| compound | symmetry | case | method | remark | result | expt. |
|---|---|---|---|---|---|---|
| B6N5As | Amm2 | - | PBE+D3(BJ) | - | volumetric mass density 2.884 g/cm3; average nearest-neighbour interatomic distance 1.491 Å; lattice constant a 6.570 Å; unit-cell edge length b 2.620 Å; lattice constant c 14.04 Å; mean distance d_avg of the 3 nearest atoms from the As site 1.802 Å | - |
| cubic BZO | Pm3̄m | +2.4% strain applied along the [001] axis | MACE-MPA-0 (machine-learned potential) | - | strain energy E_s 6.322 meV per atom; tension-positive uniaxial stress 5.297 GPa | - |
| rock-salt TiN | Fm-3m | +0.5% uniaxial strain along [110] | PET-OMAD-S (machine-learned potential) | - | volume 9.3 A^3/atom | unstrained TiN (Fm-3m): volume = 9.49 Å³/atom (diffraction) |
| AlB₅N₆ | P6̄2m | -4.5% strain along [11̄00], no Poisson relaxation | HSE06@PBE | - | computed electronic band gap 5.12 eV | - |
| Cr₂Si | P3̄m1 | biaxially strained by -2.4% in the (112̄0) plane | PET-OMat-S (machine-learned potential) | - | volume 11.6 A^3/atom | - |
| ordered Ga₀.₅Al₀.₅P₀.₅Sb₀.₅ | R3m | - | MACE-MPA-0 (machine-learned potential) | - | lowest optical-branch frequency at the BZ center (negative for an imaginary mode) 59.18 cm^-1 | - |
| ordered MoS₀.₅Se₀.₇₅Te₀.₇₅ | P3m1 | - | LDA | doubtful: it includes the strain energy of another functional's geometry | ΔE_f -0.60 eV per atom | - |
| ZrTi6PtSi8 | Pm | +0.75% uniaxial strain along [001] | PET-OMat-S (machine-learned potential) | - | strain energy E_s 0.305 meV per atom; tension-positive uniaxial stress 0.804 GPa | - |